{"formula": "Nb4Cu", "sg": "No. 12", "xc": "r²SCAN", "density [g/cm³]": 8.544, "mean distance to the nearest neighbour [Å]": 2.680, "lattice constant a [Å]": 13.46, "lattice constant b [Å]": 4.725, "lattice constant c [Å]": 2.680, "β of the conventional cell [°]": 97.24}
{"formula": "CdMnSe2", "sg": "No. 25", "xc": "HSE", "remark": "not the ground state", "density [g/cm³]": 4.893, "mean distance to the nearest neighbour [Å]": 2.603, "lattice constant a [Å]": 4.282, "lattice constant b [Å]": 4.282, "lattice constant c [Å]": 18.06, "mean distance from the Se site to its 4 nearest neighbours [Å]": 2.618}
{"formula": "tetragonal lithium indate", "xc": "r²SCAN", "density [g/cm³]": 5.854, "mean distance to the nearest neighbour [Å]": 2.171, "lattice constant a [Å]": 4.333, "lattice constant c [Å]": 9.291, "mean distance from the In site to its 6 nearest neighbours [Å]": 2.176, "experimental value": "a = 4.312, c = 9.342 Å (single crystal, diffraction)"}
{"formula": "CdZn2Se3", "sg": "No. 156", "xc": "r²SCAN", "density [g/cm³]": 5.381, "mean distance to the nearest neighbour [Å]": 2.484, "lattice constant a [Å]": 4.097, "lattice constant c [Å]": 20.38, "mean distance from the Se site to its 4 nearest neighbours [Å]": 2.525}
{"formula": "RuAgZn2", "sg": "No. 123", "xc": "r²SCAN", "density [g/cm³]": 9.963, "mean distance to the nearest neighbour [Å]": 2.646, "lattice constant a [Å]": 4.158, "lattice constant c [Å]": 3.274, "mean distance from the Ag site to its 12 nearest neighbours [Å]": 2.744}
{"formula": "SrCaRh2Ge2", "sg": "No. 99", "xc": "r²SCAN", "density [g/cm³]": 6.079, "mean distance to the nearest neighbour [Å]": 2.703, "lattice constant a [Å]": 4.202, "lattice constant c [Å]": 7.406, "mean distance from the Sr site to its 18 nearest neighbours [Å]": 3.673}
{"formula": "Cs2TiCl4Br2", "sg": "No. 12", "xc": "r²SCAN", "density [g/cm³]": 3.580, "mean distance to the nearest neighbour [Å]": 2.677, "lattice constant a [Å]": 12.68, "lattice constant b [Å]": 7.341, "lattice constant c [Å]": 6.133, "β of the conventional cell [°]": 90.45}
{"formula": "HfTiMoZn", "sg": "No. 216", "xc": "r²SCAN", "density [g/cm³]": 9.569, "mean distance to the nearest neighbour [Å]": 2.796, "lattice constant a [Å]": 6.456, "mean distance from the Zn site to its 8 nearest neighbours [Å]": 2.796}
{"formula": "Zn4AlGa3O10", "sg": "Fmm2", "xc": "r²SCAN", "density [g/cm³]": 5.779, "mean distance to the nearest neighbour [Å]": 1.887, "lattice constant a [Å]": 7.531, "lattice constant b [Å]": 13.24, "lattice constant c [Å]": 7.579, "mean distance from the Zn site to its 7 nearest neighbours [Å]": 2.308}
{"formula": "Ag4SiGeS6", "sg": "No. 8", "xc": "r²SCAN", "density [g/cm³]": 4.623, "mean distance to the nearest neighbour [Å]": 2.284, "lattice constant a [Å]": 7.106, "lattice constant b [Å]": 11.62, "lattice constant c [Å]": 7.109, "β of the conventional cell [°]": 117.5}
{"formula": "Rb2K2Sr3CaP4", "sg": "No. 42", "xc": "r²SCAN", "density [g/cm³]": 2.620, "mean distance to the nearest neighbour [Å]": 3.068, "lattice constant a [Å]": 10.59, "lattice constant b [Å]": 10.59, "lattice constant c [Å]": 15.29, "mean distance from the P site to its first shell of neighbours [Å]": 3.170}
{"formula": "Ba2AgAuO4", "sg": "No. 12", "xc": "r²SCAN", "density [g/cm³]": 7.436, "mean distance to the nearest neighbour [Å]": 2.188, "lattice constant a [Å]": 7.364, "lattice constant b [Å]": 10.17, "lattice constant c [Å]": 3.838, "β of the conventional cell [°]": 90.18}